Simulation summary

Within r²SCAN+rVV10, Sr(SeH)Br [P63mc, hexagonal] is found to have a net magnetic moment of 0.00 μB/atom.
Within r²SCAN+rVV10, LiFe(AsO4)(OH) [P-1] is found to have a net magnetic moment of 0.00 μB/atom.
thallium molybdenum selenide (TlMo3Se3) [P63/m, hexagonal] was studied in a Pourbaix diagram (r²SCAN+rVV10, with tabulated energies of ions and oxides), where its share of its atoms other than O and H that dissolve or leave as gas at pH 0 and 0 V equals 36 %, its volume of the solids with oxygen that it turns into at pH 0 and 0 V, over its own equals 0.0 and its driving force to decompose in water at pH 0 and 0 V equals 0.38 eV per atom.
Within HSE06+D3, SbSeBr [Pnma] is found to have a computed least direct gap of 2.12 eV, a computed band gap with spin-orbit coupling of 1.72 eV, a density of 5.73 g/cm³ and an energy above competing phases of -29 meV/atom. Experiment gives it a band gap of 1.92 eV (single crystal, photoconductivity spectrum) and a density of 5.57 g/cm³ (298 K, X-ray).